Calculated properties

Ba2CuWO6 (space group C2/c) | DFT-r2SCAN | formation energy: -2.49 eV per atom
K2LiScF6 (space group P4/mmm) | r2SCAN0 | formation energy: -3.63 eV per atom
RbKCu2Se4 (space group P4/m) | DFT-r2SCAN | formation energy: -0.68 eV per atom
gallium antimonate (space group Pnc2) | r2SCAN+rVV10 | formation energy: -1.85 eV per atom
NaTl2RhF6 (space group Fm-3m) | DFT-r2SCAN | formation energy: -2.19 eV per atom
potassium mercury oxide (K2HgO2) (space group I4/mmm) | DFT-HSE06 | formation energy: -1.05 eV per atom
Th3Bi2O7Te2 (space group P-3m1) | r2SCAN+rVV10 | formation energy: -2.91 eV per atom
K-Na-Y-Bi compound K2NaYBi2 (space group P-4m2) | r2SCAN+rVV10 | formation energy: -0.71 eV per atom
CsWCl6 (space group C2/c) | DFT-PBE | formation energy: -1.24 eV per atom
vanadium beryllium germanide (V2Be3Ge) (space group P6_3/mmc) | DFT-r2SCAN | formation energy: -0.34 eV per atom
InGaS2 (space group Pmn21) | DFT-r2SCAN | formation energy: -0.69 eV per atom
copper iron fluoride (Cu2FeF9) (space group P-3m1) | r2SCAN+U | formation energy: -1.97 eV per atom
Li5O4B (space group P1) | DFT-r2SCAN | formation energy: -2.20 eV per atom
cesium tantalum iodide (CsTaI6) (space group R-3m) | r2SCAN+rVV10 | formation energy: -0.79 eV per atom
bismuth tellurochloride (space group P4/nmm) | r2SCAN+rVV10 | formation energy: -0.58 eV per atom [experimental value: BiTeCl (P63mc): formation enthalpy = -165 kJ/mol, or -0.571 eV per atom (give or take 0.023, at 298 K, from vapour pressures)]
LaBC5 (space group I-4m2) | DFT-r2SCAN | formation energy: 0.85 eV per atom
copper manganese vanadium oxide (CuMnVO6) (space group P2_1/m) | r2SCAN+U | formation energy: -1.56 eV per atom
potassium arsenide (K3As11) (space group C2) | DFT-r2SCAN | formation energy: -0.31 eV per atom
NiMnO5As (space group C2/c) | PBE+U | formation energy: -1.60 eV per atom
sodium thallium iron oxide (NaTlFe2O6) (space group P2_1/m) | r2SCAN+U | formation energy: -1.26 eV per atom
CsScTe2 (space group I-42d) | HSEsol | formation energy: -1.28 eV per atom
FeK2IO6 (space group R-3m) | DFT-HSE06 | formation energy: -1.11 eV per atom
copper uranate (space group P2_1/c) | r2SCAN+U | formation energy: -2.37 eV per atom
Y-Ir compound YIr5 (space group P6/mmm) | DFT-r2SCAN | formation energy: -0.30 eV per atom
Cs3Au(N3)2 (space group P4/nbm) | r2SCAN+rVV10 | formation energy: -0.26 eV per atom
Sr2Ir3Ga (space group P63/mmc) | DFT-r2SCAN | formation energy: -0.37 eV per atom
Mn-Fe compound MnFe3 (space group P6_3/mmc) | DFT-PBE | formation energy: 0.01 eV per atom
Y2Ni9Al8 (space group R-3m), no spin | DFT-r2SCAN | formation energy: -0.63 eV per atom
lithium beryllium oxide (Li2BeO2) (space group Ibam) | DFT-r2SCAN | formation energy: -2.34 eV per atom
sodium tungsten technetium oxide (Na2WTcO6) (space group P2_1/c) | DFT-r2SCAN | formation energy: -2.10 eV per atom
CdCuBS3 (space group Cc) | HSEsol | formation energy: -0.53 eV per atom
Ca2CeYO5 (space group Cmcm) | r2SCAN+U | formation energy: -3.58 eV per atom